First-principles data

HSE predicts that Mn4BC (P4/mbm) has a volume of 8.2 Å³ per atom.
GFN1-xTB (tight binding) predicts that body-centered cubic niobium (+0.8% (110) biaxial strain) has a volume of 19.3 Å³ per atom. Experiment gives unstrained Nb (Im-3m) a volume of 18.56 Å³/atom (diffraction).
r²SCAN predicts that Au3Ag4Cu2Sb3 (P3m1) has a formation energy of 0.19 eV per atom.
rMS-RPBEl predicts that CoPtPd2Si5 (P3m1) (uniaxial strain ε = +3% along [0001]) has a density of states within about 0.2 eV of the Fermi level of 0.341 states/eV per atom.
HSE predicts that Pb4SnSe2Te3 (Imm2) (+3% (010) biaxial strain) has a computed band gap of 0.93 eV.
PET-MAD-S 1.6 (machine-learned potential) predicts that CaYAg2Ga4 (Amm2) (-4.5% uniaxial strain along [100]) has an energy relative to the unstrained cell of 13.80 meV/atom and a uniaxial stress, positive in tension of -5.098 GPa.
OFR2 predicts that V2Pd3 (I4/mmm) (uniaxial strain ε = -3% along [110]) has a density of states within about 0.2 eV of the Fermi level of 0.998 states/eV per atom.
PET-OMat-S (machine-learned potential) gives NbVPd10 (C2/m) (remark: without LO-TO splitting) a highest zone-center phonon of 222 cm⁻¹.
r²SCAN predicts that Pd8Sn2Bi (C2/m) (uniaxial strain ε = -0.8% along [100]) has a volume of 16.9 Å³ per atom.
rVV10 predicts that C3H5N3O8 (Cmc21) (-0.5% (001) biaxial strain) has an energy relative to the unstrained cell of 0.067 meV/atom and a mean in-plane stress, positive in tension of -0.219 GPa.
MACE-MPA-0 (machine-learned potential) gives CsRb3Pt2Sb4 (Amm2) a volume of 37.9 Å³ per atom.
PET-OMat-S (machine-learned potential) gives Pt3Cu4Sn (C2/m) a volume of 14.5 Å³ per atom.
DFT-LDA predicts that ZrMoSe2Te2 (P2/m) has a magnetic moment of 0.00 μB per atom.
GGA-PBEsol predicts that Ti2Mo3 (C2/m) has a computed band gap of 0.00 eV.
evGW0@r2SCAN gives Mg2AlVO6 (R3) a computed smallest direct gap of 4.696 eV.
SOGGA predicts that rhombohedral samarium oxyfluoride has a computed band gap of 0.00 eV.